DFT results

Within PBEsol, zinc-blende AlP (F-43m) is found to have a computed largest spacing between adjacent energy levels near the Fermi level of 1.483 eV and a computed HOMO-LUMO gap of 1.483 eV. As measured, AlP (F-43m) has a band gap of 2.42 eV (298 K).
Within PBE, B_Si (site 4 of 6) in trigonal SiGe (P3m1) (substitution level 1/18) is found to have a computed largest spacing between adjacent energy levels near the Fermi level of 0.246 eV and a computed HOMO-LUMO gap of 0.000 eV. Experiment gives Si0.5Ge0.5 (alloy, amorphous) an optical gap of 1.45 eV (film, hydrogenated a-Si,Ge:H, about 50 at.% Ge, glow discharge, Tauc plot).
Within HSE06, Sb_Te (next to 4 Cd) in trigonal MgCd₂Te₃ (P3m1) (substitution level 1/12) (remark: doubtful) is found to have a computed largest spacing between adjacent energy levels near the Fermi level of 1.406 eV.
V_N⁰ (next to 1 Ga) in hexagonal Sr₆AlGaN₆ (P-6) (supercell size: 28 atoms) was studied in PBE0, where its computed largest spacing between adjacent energy levels near the Fermi level equals 1.214 eV and its computed HOMO-LUMO gap equals 0.000 eV.
Within revPBE, Al_Si (site 3 of 5) in trigonal PbSi₅C₆ (P3m1) (substitution level 1/15) is found to have a computed largest spacing between adjacent energy levels near the Fermi level of 0.520 eV and a computed HOMO-LUMO gap of 0.000 eV.
cubic Li₃SbTe₄ (P-43m) was studied in HSE06 (remark: doubtful), where its computed largest spacing between adjacent energy levels near the Fermi level equals 1.595 eV.
Within PBE+D3(BJ), hexagonal Na₂LiSbO₄ (P-6m2) (at a (0001) biaxial strain of -1%, indices referred to the ordered structure's axes) is found to have a computed largest spacing between adjacent energy levels near the Fermi level of 0.208 eV and a computed HOMO-LUMO gap of 0.000 eV.
V_Sc⁰ in α-ScHO₂ (supercell size: 32 atoms) was studied in PBE, where its computed largest spacing between adjacent energy levels near the Fermi level equals 3.185 eV and its computed HOMO-LUMO gap equals 0.238 eV.
Within HSE06+D3(BJ), wurtzite zinc sulfide (P6₃mc) is found to have a computed largest spacing between adjacent energy levels near the Fermi level of 3.551 eV and a computed HOMO-LUMO gap of 3.551 eV. Experimentally, ZnS (P63mc) has a band gap of 3.91 eV (2H, 2 K, gap at Gamma).
Si_Al in rhombohedral CdInAlO₄ (R3m) (substitution level 1/4) was studied in BLYP, where its computed largest spacing between adjacent energy levels near the Fermi level equals 0.925 eV and its computed HOMO-LUMO gap equals 0.000 eV.
C_Si⁰ in β-silicon carbide (supercell size: 54 atoms) was studied in HSE06@PBE, where its computed largest spacing between adjacent energy levels near the Fermi level equals 2.247 eV and its computed HOMO-LUMO gap equals 2.247 eV. In experiments on undoped SiC (3C, F-43m), the band gap is 2.39 eV.
O_F (site 5 of 5) in monoclinic NaCoZr₂F₁₁ (C2/m) (O doping level: 9.09%) was studied in r2SCAN (remark: doubtful), where its computed largest spacing between adjacent energy levels near the Fermi level equals 2.576 eV and its computed HOMO-LUMO gap equals 0.333 eV.
Within r2SCAN, orthorhombic Hf₃SnO₈ (Immm) is found to have a computed largest spacing between adjacent energy levels near the Fermi level of 3.405 eV and a computed HOMO-LUMO gap of 3.405 eV.
Within PBEsol+U, rhombohedral ScAlO₃ (scandium aluminate) (R3m) is found to have a computed largest spacing between adjacent energy levels near the Fermi level of 4.075 eV and a computed HOMO-LUMO gap of 4.075 eV.
Within HSE06@PBE, P_In⁰ (site 2 of 3) in monoclinic In₃Al₂P₃As₂ (Cm) (supercell size: 30 atoms) is found to have a computed largest spacing between adjacent energy levels near the Fermi level of 0.810 eV and a computed HOMO-LUMO gap of 0.810 eV.
Sb_As⁰ in tetragonal Al₂AsSb (P-4m2) (supercell size: 32 atoms) was studied in HSE06@PBE, where its computed largest spacing between adjacent energy levels near the Fermi level equals 1.365 eV and its computed HOMO-LUMO gap equals 1.365 eV.
A neutral Sn vacancy (site 2 of 2) in Sn3GeO8 (Immm) (24-atom cell) was studied in PBEsol, where its computed largest spacing between adjacent energy levels near the Fermi level equals 0.743 eV and its computed HOMO-LUMO gap equals 0.000 eV.
Within PBE+D3(BJ), orthorhombic SiO₂ (silica) (Pna2₁) is found to have a computed largest spacing between adjacent energy levels near the Fermi level of 7.023 eV and a computed HOMO-LUMO gap of 7.023 eV. Measurements on SiO2 (hexagonal, P3121) find a band gap of 8.9 eV (direct).
Within LDA, V_Cl⁰ in rhombohedral CdCl₂ (cadmium chloride) (R-3m) (supercell size: 48 atoms) is found to have a computed largest spacing between adjacent energy levels near the Fermi level of 2.297 eV and a computed HOMO-LUMO gap of 0.000 eV. Measurements on undoped CdCl2 (R-3m) find a band gap of 6.4 eV (single crystal, near-normal-incidence reflectance).
Within LDA, P_Se in tetragonal Cd₂SSe (P-4m2) (substitution level 1/8) is found to have a computed largest spacing between adjacent energy levels near the Fermi level of 0.405 eV and a computed HOMO-LUMO gap of 0.000 eV.
Within HSE06@PBE, rhombohedral InAlO₃ (R32) is found to have a computed largest spacing between adjacent energy levels near the Fermi level of 3.954 eV and a computed HOMO-LUMO gap of 3.954 eV.
Within vdW-DF-cx, tetragonal LaSi₂TaO₈ (I-4m2) is found to have a computed largest spacing between adjacent energy levels near the Fermi level of 2.948 eV and a computed HOMO-LUMO gap of 2.948 eV.
Within PBEsol, Ge3Si3N8 (Pm) is found to have a computed largest spacing between adjacent energy levels near the Fermi level of 3.259 eV and a computed HOMO-LUMO gap of 3.259 eV.
Si_Sb in monoclinic CdSbS₂Br (C2/m) (Si doping level: 25%) was studied in PBE+rVV10L, where its computed largest spacing between adjacent energy levels near the Fermi level equals 0.370 eV and its computed HOMO-LUMO gap equals 0.290 eV.